SiGe5N8 (I-4) by PET-MAD-S 1.6 (machine-learned potential) => cell volume per atom 10.9 Å³ per atom
cubic perovskite barium titanium oxide by GGA-PBEsol => structural energy difference relative to the P4mm form 4.08 meV per atom
Mg2Ga2O5 (P21/m) by GGA-PBE => mean Ga-site bond distance (CN = 3) 1.867 Å
Hf₃MoSi₄ (No. 6) by GGA-PBE => magnetization M 0.07 μB/atom
Co₃NiSi₈ (No. 12), +0.8% isotropic strain within the (100) plane by GGA-PBE => a-axis length 12.54 Å, lattice parameter b 3.825 Å, unit-cell edge length c 6.622 Å, mass per unit volume 4.890 g/cc, mean NN distance 2.317 Å, shortest Co–neighbor distance in the first coordination shell 2.304 Å
In₄SSe₂Te (No. 160) by r²SCAN (remark: doubtful: it includes the strain energy of another functional's geometry) => heat of formation -0.60 eV atom⁻¹
fluorite-type PtSn₂ by WC => cell volume per atom 22.9 Å³ per atom [expt.: volume 22.19 Å³/atom (diffraction)]
silicon dioxide (SiO₂) (No. 46), ε_[100] = +0.75%, uniaxial by PET-MAD-S 1.6 (machine-learned potential) => cell volume per atom 17.8 Å³ per atom [expt.: unstrained SiO2 (P3221): volume 12.58 Å³/atom (298 K, diffraction)]
TiW (No. 65), ε_[001] = +1.2%, uniaxial by GGA-PBE => longest Ti–neighbour distance in the first coordination sphere 2.766 Å, mean strain normal to the load axis -0.367 %
In₆IrO₈Si₂ (No. 225), -3.6% isotropic strain within the (001) plane by SevenNet-0 (machine-learned potential) => cell volume per atom 15.2 Å³ per atom
L12 Ga₃Lu, +4.5% axial strain along [111] at fixed cross-section by BLYP (remark: without LO-TO splitting) => highest-frequency Γ mode without LO–TO splitting 149 1/cm
trigonal tellurium, +2.4% axial strain along [1-100] at fixed cross-section by GGA-PBE => strain energy per atom 1.454 meV per atom, uniaxial stress (tension positive) 0.556 GPa
AlFe₆N₂Sb (No. 225) by PET-OMat-S (machine-learned potential) => Hill shear modulus 94.54 GPa, Young's modulus (Voigt–Reuss–Hill average) 214.6 GPa
AgAu₃Be₃Mn (No. 146) by GGA-PBEsol => magnetization M 0.00 μB/atom
CdHgSSe (No. 25), +3.6% isotropic strain within the (001) plane by Stillinger-Weber (force field) => strain energy per atom 17.46 meV per atom, average in-plane normal stress (+ tensile, − compressive) 2.838 GPa
Co₂FePd₄ (No. 166) by EAM (force field) => Hill shear modulus 59.75 GPa, Young's modulus (Voigt–Reuss–Hill average) 162.1 GPa, second-order elastic constant C11 289.7 GPa, second-order elastic constant C12 148.4 GPa, second-order elastic constant C13 128.2 GPa, second-order elastic constant C33 303.4 GPa